Q: What does DFT (r2SCAN) give for Be4Se3O (P-43m, no. 215) (+2% uniaxial strain along [110])?
A: The volume is 14.3 Å³ per atom.

Task: estimate the DFT (PBEsol) result for PdNi2AgSn2 (Cmmm) (+0.8% biaxial strain in the (100) plane).
Answer: volume 17.6 Å³ per atom

Task: estimate the DFT-LDA result for ordered Cu2Sn0.5Si0.5S3 (Cm, no. 8).
Answer: volume 17.8 Å³ per atom

Task: estimate the DFT (PBEsol) result for wurtzite beryllium monosulfide.
Answer: volume 14.2 Å³ per atom

Task: estimate the r2SCAN+rVV10 result for AgNi2AlO4 (I-42m) (-1.2% biaxial strain in the (110) plane).
Answer: volume 11.7 Å³ per atom

Task: estimate the AM05 result for SrCo2In2 (I4/mmm, no. 139).
Answer: volume 19.9 Å³ per atom

Q: What does DFT (PBEsol) give for ZnGeAsSb (Cc, no. 9)?
A: The volume is 25.1 Å³ per atom.

Task: estimate the DFT (r2SCAN) result for Al6P5As (C222, no. 21) (at 1 GPa).
Answer: volume 20.6 Å³ per atom

Task: estimate the PET-MAD-S 1.6 (machine-learned potential) result for Lu2MoO6 (I-42m, no. 121).
Answer: volume 13.4 Å³ per atom

Q: What does hybrid DFT (HSE06) give for Li2GeSe2Te (Imm2, no. 44)?
A: The volume is 25.8 Å³ per atom.

Task: estimate the hybrid DFT (HSE06) result for Cu2ZnSiSe2Te2 (Fmm2, no. 42) (+1% uniaxial strain along [001]).
Answer: volume 24.2 Å³ per atom

Task: estimate the PET-OMat-S (machine-learned potential) result for InAu2Sb (R-3m, no. 166) (+1.6% uniaxial strain along [1-100]) (remark: doubtful: it relaxed to a cell whose proportions differ from the given one's by over 8%).
Answer: volume 23.8 Å³ per atom

Q: What does DFT (PBEsol) give for zinc-blende indium monophosphide?
A: The volume is 25.4 Å³ per atom.
Experiment gives it a volume of 25.41 Å³/atom (diffraction).

Task: estimate the PET-OMAD-S (machine-learned potential) result for W5TiAl2 (P-4m2, no. 115).
Answer: volume 15.2 Å³ per atom

Q: What does DFT (PBEsol) give for NiAu2Zn3 (P4/mmm)?
A: The volume is 14.0 Å³ per atom.

Task: estimate the rev-vdW-DF2 result for antiperovskite Ca3SnO (-0.75% biaxial strain in the (111) plane).
Answer: volume 22.2 Å³ per atom
In the lab, unstrained Ca3SnO (Pm-3m) shows a volume of 22.59 Å³/atom (diffraction).

Q: What does EAM (force field) give for WPdPt (Cmcm) (+3.6% biaxial strain in the (100) plane)?
A: The volume is 16.9 Å³ per atom.

Q: What does PET-OMAD-S (machine-learned potential) give for GaPS2TeSe (P1, no. 1)?
A: The volume is 25.3 Å³ per atom.

Q: What does vdW-DF3-opt2 give for Pb2ZnO2Br2 (C2/m, no. 12)?
A: The volume is 21.5 Å³ per atom.

Task: estimate the hybrid DFT (HSE06) result for In2TaAsO8 (Cmmm, no. 65).
Answer: volume 11.6 Å³ per atom

Q: What does PET-OMAD-S (machine-learned potential) give for SnPtS4 (Imma)?
A: The volume is 21.9 Å³ per atom.

Q: What does PET-OMat-S (machine-learned potential) give for Zr2NbC3 (I4/mmm, no. 139)?
A: The volume is 12.5 Å³ per atom.

Q: What does DFT-LDA give for VFeSb (P63/mmc, no. 194) (remark: doubtful)?
A: The volume is 13.8 Å³ per atom.

Task: estimate the vdW-DF3-opt2 result for Mo3Rh2Ni (P-6m2, no. 187).
Answer: volume 14.1 Å³ per atom

Q: What does DFT (r2SCAN) give for MgAuZn2 (I-4m2)?
A: The volume is 15.9 Å³ per atom.

Task: estimate the SOGGA11 result for B2PAs (P-4m2, no. 115) (at 4 GPa).
Answer: volume 12.2 Å³ per atom

Task: estimate the EAM (force field) result for PtAu2Cu (Cmmm, no. 65).
Answer: volume 15.0 Å³ per atom

Q: What does MS0 give for Ca2La4Sn2ON (I4/mmm, no. 139)?
A: The volume is 25.1 Å³ per atom.

Q: What does rVV10 give for AsCl2Br (P1, no. 1) (at 2 GPa)?
A: The volume is 26.7 Å³ per atom.

Q: What does PET-OMAD-S (machine-learned potential) give for La3PAs2 (Immm, no. 71)?
A: The volume is 28.3 Å³ per atom.

Task: estimate the PET-OMAD-S (machine-learned potential) result for AgCuIn2S4 (I-4, no. 82).
Answer: volume 22.3 Å³ per atom

Task: estimate the DFT (PBEsol) result for GaAlIn2As2PSb (Pm).
Answer: volume 26.2 Å³ per atom